Simulation summary

| Compound | Space group | System | Functional | Theoretical lowest direct bandgap [eV] | experimental value |
|---|---|---|---|---|---|
| monoclinic ordered Al₀.₂₅Ga₀.₇₅N | Cm, monoclinic | shear strain of +4.5% between the [001] and [010] directions | PBE0@PBE | 4.437 | Al0.25Ga0.75N (alloy, P63mc): band gap = 3.95 eV (film, 106 nm, 300 K, spectroscopic ellipsometry) |
| hexagonal ordered InGa₀.₅Al₀.₅O₃ | P-6m2, hexagonal | - | LDA | 2.236 | - |
| cubic lead titanate | Pm-3m, cubic | - | HSE06 | 2.764 | - |
| orthorhombic ordered W₀.₇₅Mo₀.₂₅S₂ | Imm2, orthorhombic | - | GFN1-xTB (tight binding) | 1.602 | W0.75Mo0.25S2 (alloy, P63/mmc): optical gap = 1.9 eV (1 layer, reflectance contrast at room temperature) |
| monoclinic HfO2 | P21/c | +3% biaxial strain in the (100) plane | HSE06@PBE | 5.931 | unstrained HfO2 (monoclinic, P21/c): smallest direct gap = 5.61 eV (powder, 300 K, diffuse reflectance) |
| tetragonal ordered Hf₀.₇₅Zr₀.₂₅O₂ | P4/mmm, tetragonal | - | HSEsol | 4.985 | - |
| GaAlBP3 | C2221 | +4.5% shear strain between [010] and [001] | PBE0@PBE | 2.624 | - |
| CdCl2 | - | sheet, +2% uniaxial strain in its plane, at right angles to a shortest lattice vector | HSE06 | 5.236 | - |
| orthorhombic Sc₂YGaN₄ | Pmmm, orthorhombic | same cell size and shape as Sc₂InGaN₄ | PBE0 | 2.235 | - |
| In2AlP3 | P3m1 | - | LDA | 0.840 | - |
| anatase TiO2 | I41/amd | started as C2/c | HSE06 | 3.993 | smallest direct gap = 3.5 eV (anatase) |
| CdZn2Te3 | I-4m2 | - | HSEsol | 1.906 | - |